trigonal ordered ZrS0.5SeTe0.5 (P3m1, trigonal) by DFT (LDA) => electronic density of states near the Fermi level (within about 0.4 eV) 0.499 states/eV per atom
monoclinic ordered Hf0.5Zr1.5CSi (Pm, monoclinic) by DFT-PBEsol => electronic density of states near the Fermi level (within about 0.4 eV) 0.296 states/eV per atom
trigonal HfTiVN3 (P-3m1, trigonal) by DFT-PBE => electronic density of states near the Fermi level (within about 0.4 eV) 0.540 states/eV per atom
hexagonal MgMn6Ge6 (P6/mmm, hexagonal) by DFT (LDA) => electronic density of states near the Fermi level (within about 0.4 eV) 0.766 states/eV per atom, spin polarisation of the electronic states near the Fermi level 5.94 %, maximum spin magnetic moment on a single atom 1.885 Bohr magnetons; vs measured: ordered moment = 2.02 μB (for Mn, 1.4 K, neutron powder diffraction)
rock salt NbC (Fm-3m, cubic), neutral N interstitial defect, supercell of 54 atoms by optB88-vdW => electronic density of states near the Fermi level (within about 0.4 eV) 0.360 states/eV per atom
trigonal Pb3C2Ge (P3m1, trigonal), C-site B (site 2 of 2), 25% B-doped by DFT-PBE => electronic density of states near the Fermi level (within about 0.4 eV) 0.259 states/eV per atom
trigonal Ga3N2As (P3m1, trigonal) by LAK => electronic density of states near the Fermi level (within about 0.4 eV) 0.077 states/eV per atom
trigonal Ga3NPAs (P3m1, trigonal) by PBE+D3(BJ) => electronic density of states near the Fermi level (within about 0.4 eV) 0.081 states/eV per atom
A15 Nb3Ir, neutral Nb on the Ir site, supercell of 32 atoms by DFT-r2SCAN => electronic density of states near the Fermi level (within about 0.4 eV) 0.705 states/eV per atom
tetragonal BaLaCuBO5 (P4bm, tetragonal), Cu-site Ag, 1/4 substitution by vdW-DF-cx => electronic density of states near the Fermi level (within about 0.4 eV) 0.089 states/eV per atom
InBTeF4 (F-43m), As substituting for Te, 1 in 4 by DFT-PBE (remark: doubtful: the average over energy may be far from the value at the Fermi level itself, and can even change the other way) => electronic density of states near the Fermi level (within about 0.4 eV) 0.272 states/eV per atom
trigonal NbMoSSe3 (P3m1, trigonal), Mo-site In (next to 6 Se), 1/6 substitution by optB88-vdW => electronic density of states near the Fermi level (within about 0.4 eV) 0.576 states/eV per atom
tetragonal Co3S4 (I41/amd, tetragonal), neutral O interstitial defect, supercell of 28 atoms by WC => electronic density of states near the Fermi level (within about 0.4 eV) 0.579 states/eV per atom
hexagonal NbWS4 (P-6m2, hexagonal), S-site Cl (next to 3 Nb), 1/16 substitution by PBE+D3(BJ) => electronic density of states near the Fermi level (within about 0.4 eV) 0.278 states/eV per atom
trigonal Ge2SiC (P3m1, trigonal) by DFT-PBEsol => electronic density of states near the Fermi level (within about 0.4 eV) 0.191 states/eV per atom
monoclinic TiVSi4 (P21/m, monoclinic) by DFT (LDA) => electronic density of states near the Fermi level (within about 0.4 eV) 0.517 states/eV per atom
Sc (Fm-3m), Hf substituting for Sc, 1 in 27 by DFT-PBEsol => electronic density of states near the Fermi level (within about 0.4 eV) 1.728 states/eV per atom
tetragonal CaHfNi2C2 (P-4m2, tetragonal), neutral Ca monovacancy, supercell of 24 atoms by DFT-r2SCAN => electronic density of states near the Fermi level (within about 0.4 eV) 0.493 states/eV per atom
orthorhombic YIn3As2Br6 (Fmmm, orthorhombic) by WC => electronic density of states near the Fermi level (within about 0.4 eV) 0.498 states/eV per atom
omega-Ti, neutral O interstitial defect, supercell of 36 atoms by DFT-PBEsol => electronic density of states near the Fermi level (within about 0.4 eV) 1.058 states/eV per atom
hexagonal ordered Hf0.5Zr0.5As (P-6m2, hexagonal), As-site Sb (next to 3 Hf and 3 Zr), 6.25% Sb-doped by DFT-PBEsol => electronic density of states near the Fermi level (within about 0.4 eV) 0.357 states/eV per atom
trigonal ordered CrMo0.25W0.75N2 (P-3m1, trigonal) by DFT-PBEsol (remark: doubtful) => electronic density of states near the Fermi level (within about 0.4 eV) 0.642 states/eV per atom
hexagonal LiCo2 (P63/mmc, hexagonal), neutral Li on the Co site (site 1 of 2), supercell of 36 atoms by AM05 => electronic density of states near the Fermi level (within about 0.4 eV) 0.993 states/eV per atom, spin polarisation of the electronic states near the Fermi level -57.75 %, total spin magnetic moment of the cell 33.44 Bohr magnetons, maximum spin magnetic moment on a single atom 1.583 Bohr magnetons
C11b NbSi2, neutral Si monovacancy, supercell of 27 atoms by DFT (LDA) => electronic density of states near the Fermi level (within about 0.4 eV) 0.421 states/eV per atom